{"formula": "YZr2Cu", "sg": "P4mm, tetragonal", "xc": "HISS+SOC", "volume [Å³/atom]": 22.9}
{"formula": "La2AgZn3", "sg": "Cm", "xc": "r²SCAN", "volume [Å³/atom]": 22.8}
{"formula": "wurtzite BAs", "sg": "P63mc", "xc": "PET-OMAD-S (machine-learned potential)", "volume [Å³/atom]": 13.7, "measured": "BAs (F-43m): volume = 13.63 Å³/atom (diffraction)"}
{"formula": "CrHfAs2", "sg": "P-3m1, trigonal", "case": "-1% biaxial strain parallel to (0001)", "xc": "PET-OMat-S (machine-learned potential)", "volume [Å³/atom]": 18.3}
{"formula": "ordered Al0.5Ga0.5N", "sg": "R3m, rhombohedral", "case": "+0.8% biaxial strain parallel to (0001)", "xc": "r²SCAN", "volume [Å³/atom]": 11.0}
{"formula": "Cd2YAsO6", "sg": "R3, rhombohedral", "xc": "MACE-MPA-0 (machine-learned potential)", "volume [Å³/atom]": 12.7}
{"formula": "NbGe2", "sg": "Fddd", "xc": "SOGGA", "volume [Å³/atom]": 15.8}
{"formula": "TiNb5Sb2", "sg": "P-4m2, tetragonal", "xc": "SG4", "volume [Å³/atom]": 17.8}
{"formula": "MgCaTe2", "sg": "P4/mmm, tetragonal", "xc": "PET-OMat-S (machine-learned potential)", "volume [Å³/atom]": 30.0}
{"formula": "Y2Sc2AlN5", "sg": "R3m, rhombohedral", "case": "+1% strain applied along the [1-100] axis", "xc": "PBEsol", "volume [Å³/atom]": 11.9}
{"formula": "K2AuLiS2", "sg": "C2/m", "xc": "PBEsol", "volume [Å³/atom]": 28.4}
{"formula": "HfSnS2Se2", "sg": "Cm, monoclinic", "case": "-4.5% strain applied along the [001] axis", "xc": "rVV10", "volume [Å³/atom]": 24.8}
{"formula": "BeMg4S4Te", "sg": "R3m", "xc": "PBEsol", "volume [Å³/atom]": 22.7}
{"formula": "AgCuIn2Te4", "sg": "I-4, tetragonal", "xc": "PET-OMat-S+D3(BJ) (machine-learned potential)", "volume [Å³/atom]": 31.6}
{"formula": "Y3Ir2CuAl3", "sg": "P-62m", "xc": "PBEsol", "volume [Å³/atom]": 18.5}
{"formula": "TiTaN", "sg": "P4/mmm", "xc": "r²SCAN", "volume [Å³/atom]": 12.6}
{"formula": "W2TiB2", "sg": "P4/mbm", "xc": "HSE06", "volume [Å³/atom]": 11.2}
{"formula": "V2TaCrNb2C6", "sg": "C2, monoclinic", "xc": "r²SCAN", "remark": "not the ground state; doubtful", "volume [Å³/atom]": 10.2}
{"formula": "In3TiAl2Sb6", "sg": "Pmm2, orthorhombic", "xc": "HSE06", "volume [Å³/atom]": 32.7}
{"formula": "Cd4PbS4Se", "sg": "R3m, rhombohedral", "xc": "SG4", "volume [Å³/atom]": 27.2}
{"formula": "ordered Ga0.5Al0.5P", "sg": "P-4m2, tetragonal", "xc": "PET-MAD-S 1.6 (machine-learned potential)", "volume [Å³/atom]": 20.4}
{"formula": "Be3MgSeTe3", "sg": "R3m, rhombohedral", "case": "-1.6% strain applied along the [0001] axis", "xc": "HSE06", "volume [Å³/atom]": 23.2}
{"formula": "TiWSi", "sg": "I4mm", "xc": "r²SCAN", "volume [Å³/atom]": 14.9}
{"formula": "LaVO4", "sg": "I41/a", "xc": "PBEsol", "volume [Å³/atom]": 13.2, "measured": "LaVO4 (P21/c): volume = 13.90 Å³/atom (293 K, diffraction)"}